Compound & Space group & Case & Theory & Result & experiment \\
\hline
ζ-vanadium pentoxide & - & (201) surface & r²SCAN & surface energy 0.17 J/m² & - \\
monoclinic strontium fluoroberyllate (SrBeF$_4$) & P2$_1$/c & - & HSE & theoretical least direct gap 9.99 eV & - \\
tetragonal Ac2 Au1 Pd5 & P4/mmm & - & r²SCAN & shear modulus 41 GPa; Young's modulus 110 GPa & - \\
orthorhombic Al3 F11 H4 Rb6 & Pmmm & - & r²SCAN & bulk modulus 27 GPa & - \\
Cd2Ga2Te5 & C2 & (001) surface & the study of adsorption in HSE06+D4 (starting from r2SCAN+rVV10's structures) & adsorption energy of O by HSE06+D4 1.79 eV; adsorption energy of S by HSE06+D4 0.30 eV; adsorption energy of O less that of S by HSE06+D4 1.49 eV & - \\
hexagonal Mg1 S2 Zr1 & P6$_3$/mmc & (10-14) surface & r²SCAN & work function 3.16 eV & - \\
Sr6Mn2Fe2O13 & Cmmm & - & r²SCAN & net magnetic moment 0.00 μB per atom & - \\
rhombohedral Al7 Te10 & R32 & without spin polarization & r2SCAN+rVV10 & density 4.44 g/cm³; cohesive energy 3.52 eV/atom & - \\
Hf4SeS & P4mm & - & r²SCAN & formation energy -0.93 eV per atom & - \\
B96CO15 & R3m & - & r²SCAN & density 2.61 g/cm³; energy above competing phases 3 meV/atom; cohesive energy 6.43 eV/atom & - \\
tetragonal Ba1 Hf1 N4 Ti2 & P4/nmm & (001) surface & GGA-PBEsol & surface energy 0.56 J/m² & - \\
trigonal Li2 N8 Sc2 Zr5 & P-3m1 & (0001) surface & r²SCAN & surface energy 0.54 J/m² & - \\
hexagonal Na$_2$Ba$_4$C$_{12}$H$_7$ & P-6m2 & - & r2SCAN+rVV10 & elongation of the equilibrium shape 1; flatness of the equilibrium shape 3.75; share of the equilibrium shape on its main form of face 60 %; mean surface energy of the equilibrium shape 0.75 J/m²; formation energy of a 5 nm particle -0.168 eV per atom; sphericity of the equilibrium shape 0.71 & - \\
monoclinic Ca4 In1 Li2 O8 Tl1 & P2 & - & r2SCAN+rVV10 & volume 12.4 Å³ per atom & - \\
tetragonal Cr2 Mg1 Pt9 & P4/mmm & - & r²SCAN & bulk modulus 226 GPa & - \\
tetragonal Ge2 In1 La2 & P4/mbm & (211) surface & r²SCAN & surface energy 0.84 J/m² & - \\
GeRuO3 & R-3 & no spin & r2SCAN+U+rVV10 & formation energy -1.18 eV per atom & - \\
triclinic ordered Ba$_{1.5}$Sr$_{0.5}$C$_3$ & P1 & - & r2SCAN+rVV10 & shear modulus 25 GPa; Young's modulus 64 GPa & - \\
L12 Pd3Au & Pm-3m & - & r²SCAN & shear modulus 48 GPa; Young's modulus 131 GPa & - \\
rhombohedral Ce1 O6 Sr4 & R-3c & - & r²SCAN & volume 16.8 Å³ per atom & - \\
monoclinic Be3 S26 Zn24 & Cm & (010) surface & r²SCAN & ionization potential 5.59 eV & - \\
tetragonal ordered Ba$_{0.75}$Sr$_{0.25}$F$_2$ & I4/mmm & - & r²SCAN & net magnetic moment 0.00 μB per atom & - \\
cubic Cu3 O6 W1 & Pa-3 & - & r²SCAN & largest atomic moment 0.61 μB; magnetisation 0.00 T; lead of parallel spins over the best other order -23 meV per magnetic atom & - \\
monoclinic O4 Ru2 Sr1 & P2$_1$/m & (10-1) surface & r²SCAN & surface energy 1.11 J/m² & - \\
Ni3Al2Si & P-3m1 & - & r²SCAN & bulk modulus 192 GPa & - \\
monoclinic Ni2 O12 Pd5 & P2/m & - & r2SCANh & theoretical least direct gap 1.54 eV; density 6.32 g/cm³; energy above competing phases 83 meV/atom & - \\
triclinic Al3 Ga5 Ge1 O14 & P1 & - & r²SCAN & bulk modulus 231 GPa & - \\
trigonal Ir3 La2 Ru1 & P-3m1 & (01-11) surface & r2SCAN+rVV10 & work function 3.34 eV & - \\
tetragonal germanium dioxide (GeO$_2$) & I4/m & - & r²SCAN & volume 11.3 Å³ per atom & GeO2 (P42/mnm): volume = 9.26 Å³/atom (diffraction) \\
monoclinic Hg2 O4 S4 & P2$_1$/m & - & r2SCAN+rVV10 & net magnetic moment 0.00 μB per atom & - \\
tetragonal Mg1 Rb2 Se2 Si1 Te2 & P-42$_1$m & - & r2SCAN+rVV10 & net magnetic moment 0.00 μB per atom & - \\
orthorhombic Al1 In1 O3 & Pnma & H at an interstitial site (H$_{i}$) & r2SCAN, against HSE06's band edges & formation energy of interstitial H⁺ at the valence-band top, from H2 gas -2.44 eV & - \\